Calculated properties

Ca$_{4}$ZnO$_{5}$ (I4) by DD-RSH-CAM with spin-orbit coupling -> calculated band gap 6.4 eV
Hg$_{2}$As$_{3}$Br (C2/c) by hybrid DFT (HSE06) -> calculated band gap 1.5 eV
SrZnO2 (Pnma) by hybrid DFT (HSE06) -> calculated band gap 3.9 eV; vs observed: SrZnO2 (Pnma): band gap = 3.95 eV (nanostructure, optical absorption edge)
baddeleyite-type NbON (P21/c) by hybrid DFT (HSE06) -> calculated band gap 2.7 eV; vs observed: NbON (P21/c): optical gap = 2.1 eV (at an unstated temperature, on a film)
CsCeZnTe$_{3}$ (Cmcm) by r2SCAN+rVV10 -> calculated band gap 1.1 eV
InGe$_{2}$SbTe$_{5}$ (P3m1) by HSE06 with spin-orbit coupling -> calculated band gap 0.0 eV
Cs$_{3}$GaO$_{3}$ (P2$_{1}$/c) by an optimally tuned hybrid with spin-orbit coupling -> calculated band gap 5.0 eV
PaVO$_{5}$ (Pbcm) by hybrid DFT (HSE06) -> calculated band gap 3.2 eV
Tb3NbO7 (Cmcm) by hybrid DFT (HSE06) (remark: 4f levels left out) -> calculated band gap 4.3 eV
ZrAg$_{2}$ (I4/mmm) by DFT (r2SCAN) -> calculated band gap 0.0 eV
CsGeTaS$_{5}$ (P$\bar{1}$) by G0W0 with spin-orbit coupling -> calculated band gap 2.3 eV; vs observed: CsGeTaS5 (triclinic): band gap = 1.99 eV
luzonite-type In$_{3}$GaAs$_{4}$ (P$\bar{4}$3m) by hybrid DFT (HSE06) -> calculated band gap 0.6 eV; vs observed: In3GaAs4 (alloy, F-43m): band gap = 0.57 eV (13 K, photoluminescence)